compound  symmetry  case  method  remark  ρ(300 K) [μΩ·cm]  expt.
Co2ZnGe2  P-3m1, #164  -  r²SCAN  -  16  -
HfCu4Al  F-43m, #216  -  r²SCAN  -  27  -
NbW7  P4/mmm, #123  -  PBEsol  -  5  -
WCu3  P63/mmc, #194  on the lattice of WIr3  PBEsol  -  73  -
W5TaAl2  P-4m2, #115  -  r²SCAN  -  28  -
HfMoGaC  P-3m1, #164  -  r²SCAN  -  38  -
Ca2AuB  R3m, #160  -  r²SCAN  -  30  -
TaW3Mo3Al  R3, #146  on the lattice of TaNb3Mo3Al  r²SCAN  -  71  -
LaPt2Zn3  P6/mmm, #191  on the lattice of SrPt2Zn3  r²SCAN  -  15  -
MgRh5  P-62m, #189  on the lattice of MgCu5  r²SCAN  -  18  -
hcp Ti  -  +0.5% biaxial strain in the (10-10) plane  r²SCAN  -  48  unstrained Ti (P63/mmc): resistivity = 39 μΩ cm (polycrystal, 273 K, handbook value)
Ti2TaGe2Si4  C222  -  r²SCAN  -  14  -
NbIr2Cu  I4/mmm, #139  -  PBEsol  -  13  -
WTiSiGe3  C2  -  r²SCAN  -  55  -
rock-salt ZrN  Fm-3m  -3% uniaxial strain along [111]  r²SCAN  -  14  unstrained ZrN (fcc, Fm-3m): resistivity = 21 μΩ cm
Hf2ZnN  R-3m  -  PBEsol  -  26  -
Sr4AuGa  P4/mmm  -  r²SCAN  -  37  -
V3ZnC2  P63/mmc, #194  -  PBEsol  -  33  -
ZrWGe  P-62m  on the lattice of TiWGe  PBEsol  -  84  -
Ti2PtAl5  Cmmm, #65  -  PBEsol  -  15  -
Sr2CaAl  P4/mmm, #123  -  PBEsol  -  33  -
ZrMoN  P4/nmm, #129  +1% uniaxial strain along [110]  PBEsol  -  18  -
SrAgZn2In  Imm2, #44  -  r²SCAN  -  19  -
TaMo3N4  P-3m1, #164  -  r²SCAN  doubtful  20  -